{"compound": "NbTaO5", "space_group": "P2/m", "system": "+2.25% biaxial (001) strain at constant perpendicular cell length", "method": "PBE", "calculated band gap [eV]": 2.40}
{"compound": "LaCa3Ge8", "space_group": "P-4m2", "system": "biaxially strained by -0.5% in the (100) plane", "method": "r²SCAN", "calculated band gap [eV]": 0.00}
{"compound": "VOBr", "system": "isolated sheet, in-plane strain: +2%, biaxial", "method": "PBEsol", "calculated band gap [eV]": 0.00}
{"compound": "Zr4S5Se3", "system": "sheet, +1.6% biaxial strain in its plane", "method": "LDA", "calculated band gap [eV]": 0.78}
{"compound": "Sb2Te3", "system": "isolated sheet, in-plane strain: -0.5%, biaxial", "method": "HSE06", "calculated band gap [eV]": 1.02}
{"compound": "ordered Mg0.5Zn0.5Cl2", "space_group": "C2/m", "system": "biaxially strained by -0.8% in the (100) plane", "method": "r2SCAN+D4", "calculated band gap [eV]": 5.14}
{"compound": "LaNaO2", "space_group": "I4_1/amd", "method": "PBE", "calculated band gap [eV]": 3.11}
{"compound": "Sr2YInTe5", "space_group": "Cmc21", "method": "HSE06@PBE", "calculated band gap [eV]": 1.49}
{"compound": "BAl2As2Sb", "space_group": "Imm2", "method": "HSE06@PBE", "calculated band gap [eV]": 1.45}
{"compound": "InBPSb", "space_group": "Pmm2", "method": "PBE", "calculated band gap [eV]": 0.00}
{"compound": "Na2GeO3", "space_group": "Cmc2_1", "method": "r²SCAN", "calculated band gap [eV]": 3.75}
{"compound": "Bi2LiNaO6", "space_group": "R3", "system": "fixed NaLiNb2O6 cell", "method": "HSE06@PBE", "calculated band gap [eV]": 3.01}
{"compound": "NiCoMoSi6", "space_group": "I4mm", "system": "biaxially strained by +3% in the (001) plane", "method": "PBE", "calculated band gap [eV]": 0.00}
{"compound": "Fe5Ti3", "space_group": "Im-3m", "system": "biaxially strained by -2% in the (001) plane", "method": "PBEsol", "calculated band gap [eV]": 0.00}
{"compound": "MgSnO2", "system": "isolated sheet, uniaxial Δa/a0 = -1.5%, with a the shortest lattice vector", "method": "HSEsol", "calculated band gap [eV]": 3.26}
{"compound": "D022 Al3Mo", "system": "+0.8% [110] uniaxial strain", "method": "r²SCAN", "calculated band gap [eV]": 0.00, "lab value": "unstrained Al3Mo (phase not stated): band gap 0 eV (metallic, no gap)"}
{"compound": "cubic perovskite CdCsF3", "space_group": "Pm-3m", "method": "GW (G0W0@PBE)", "calculated band gap [eV]": 5.90}
{"compound": "K2RbBiCl6", "space_group": "Fm-3m", "method": "r²SCAN", "calculated band gap [eV]": 4.43}
{"compound": "YGa2InN4", "space_group": "P3m1", "method": "HSEsol", "calculated band gap [eV]": 1.76}
{"compound": "BeSiAs2", "space_group": "R3m", "method": "HSE03", "calculated band gap [eV]": 0.48}
{"compound": "vacancy-ordered double perovskite SnCs2Cl6", "space_group": "Fm-3m", "system": "under an applied pressure of 2 GPa", "method": "HSE06@PBE", "calculated band gap [eV]": 3.85, "lab value": "SnCs2Cl6 (vacancy-ordered double perovskite, Fm-3m) at ambient pressure: band gap 3.9 eV"}
{"compound": "VHf2IrO8", "space_group": "Cmm2", "system": "fixed IrHf2NbO8 cell", "method": "r²SCAN", "calculated band gap [eV]": 0.37}
{"compound": "ScF3", "space_group": "R-3c", "method": "revPBE", "calculated band gap [eV]": 5.93}
{"compound": "SiO2", "space_group": "Ibam", "system": "under an applied pressure of 8 GPa", "method": "PBE", "calculated band gap [eV]": 5.03, "lab value": "SiO2 (amorphous) at ambient pressure: band gap 8.8 eV (photoconductivity threshold taken as the gap)"}
{"compound": "w-InN", "method": "HSE06", "calculated band gap [eV]": 0.57, "lab value": "band gap 0.7 eV (approximate)"}
{"compound": "SnZnO2", "space_group": "P4mm", "system": "fixed CdSnO2 cell", "method": "HSE06@PBE", "calculated band gap [eV]": 2.22}
{"compound": "MoReTe4", "space_group": "P-6m2", "system": "at 3 GPa", "method": "PBE+D3(BJ)", "calculated band gap [eV]": 0.00}
{"compound": "Ge2SiN4", "space_group": "Cc", "system": "-3% [010] uniaxial strain, lateral dimensions fixed", "method": "HSE06", "calculated band gap [eV]": 4.50}
{"compound": "Ca2SnZrO6", "space_group": "Fm-3m", "method": "PBE", "calculated band gap [eV]": 3.62}
{"compound": "CdGeS2", "space_group": "I4/mcm", "system": "+3.6% biaxial (001) strain at constant perpendicular cell length", "method": "revTPSS", "calculated band gap [eV]": 0.00}
{"compound": "Ti2SrBaO6", "space_group": "P4/mmm", "method": "PW91", "calculated band gap [eV]": 1.74, "lab value": "Ba0.5Sr0.5TiO3 (alloy, Pm-3m): optical gap 3.2 eV (film, spin-coated at 8000 rpm on Si, annealed at 850 C, Tauc plot from reflectance)"}
{"compound": "Ga2PAs", "space_group": "Pmn21", "system": "-2% biaxial strain in the (001) plane", "method": "LDA+SOC", "calculated band gap [eV]": 0.96, "lab value": "unstrained Ga2PAs (alloy, F-43m): band gap 2.0 eV (300 K)"}